DFT results

GW (G0W0 from PBE) run on Ga2AlN3 in Immm finished: calculated electronic band gap = 2.5 eV; vs experiment: Ga2AlN3 (alloy, P63mc): band gap = 4.09 eV (film, photoluminescence peak)
DFT (r2SCAN) run on CrTeMoO9 in Amm2 finished: calculated electronic band gap = 0.4 eV
DFT (r2SCAN) run on CdMg4O5 in I-4m2, -0.8% biaxial strain in the (001) plane finished: calculated electronic band gap = 2.3 eV
hybrid DFT (HSE06) run on ordered Si0.5Sn0.5 in Imm2, (001) in-plane biaxial strain of +1.2% finished: calculated electronic band gap = 0.2 eV
r2SCAN+D4 run on trigonal tellurium in P3121 finished: calculated electronic band gap = 0.4 eV; vs experiment: band gap = 0.33 eV (0 K)
GW (G0W0 from PBE) run on TiSi2C3 in I-4m2, +1% biaxial strain in the (001) plane finished: calculated electronic band gap = 1.3 eV
PBE+D3 run on Sn2CGe in Pmn21 finished: calculated electronic band gap = 0.0 eV
rev-vdW-DF2 run on SnZr3O8 in Amm2 finished: calculated electronic band gap = 2.7 eV